1. orthorhombic-I zirconia: r²SCAN+rVV10 ΔEf -3.8 eV atom⁻¹ [lab value: ZrO2 (P21/c): formation enthalpy -1101 kJ/mol, or -3.802 eV per atom (at 298.15 K)]
2. B₂EuF₂O₃ [P2₁/c]: r2SCAN ΔEf -3.1 eV atom⁻¹
3. Ag2Cd(CN)4 [P2/m]: r2SCAN ΔEf 0.4 eV atom⁻¹
4. Na2HgPdF6 [P21/c]: r2SCAN ΔEf -2.1 eV atom⁻¹